DFT results

Calculations on triclinic ClF2 in P-1, #2 with diffusion Monte Carlo on cohesion (with LDA's fixed nodes, against r²SCAN+rVV10) yield a DMC correction to E_coh of -0.28 eV atom⁻¹.

With r²SCAN+rVV10, we obtain for MnNi6BeTe in Amm2 a ΔE vs. competing phases of 56 meV per atom and a DOS at the Fermi level of 0.55 per eV per atom.

With r²SCAN, we obtain for rhombohedral NiF3 in R-3c, #167 a magnetic moment of 0.2 μB per atom.

In experiments on S2Br2 (Aea2), the volume is 30.02 Å³/atom (diffraction). Calculations on orthorhombic S2Br2 in Aea2, #41 with r²SCAN+rVV10 yield a V/N of 29 Å³/atom.

With r²SCAN, we obtain for orthorhombic RbLiBeF4 in Pna21, #33 a V/N of 14 Å³/atom.

With r²SCAN+rVV10, we obtain for orthorhombic K2SnBi in Pbcm, #57 a magnetic moment of 0.0 μB per atom.

Calculations on tetragonal Na2BeP2 in P-421m, #113 with r²SCAN+rVV10 yield a magnetic moment of 0.0 μB per atom.

Calculations on hexagonal BeCO3 in P63/m, #176 with r²SCAN+rVV10 yield a magnetic moment of 0.0 μB per atom.

Calculations on tetragonal Ba2AsCl in I41/amd, #141 with r²SCAN+rVV10 yield a magnetic moment of 0.0 μB per atom.

Calculations on orthorhombic LiSr5Si2Bi in Pnma, #62 with r²SCAN yield a V/N of 33 Å³/atom.

Calculations on BiIrS3 in Pnma with HSE yield a computed band-gap energy of 1.1 eV.

With r²SCAN, we obtain for monoclinic CeIrBe in C2/m, #12 an E_f of -0.6 eV atom⁻¹.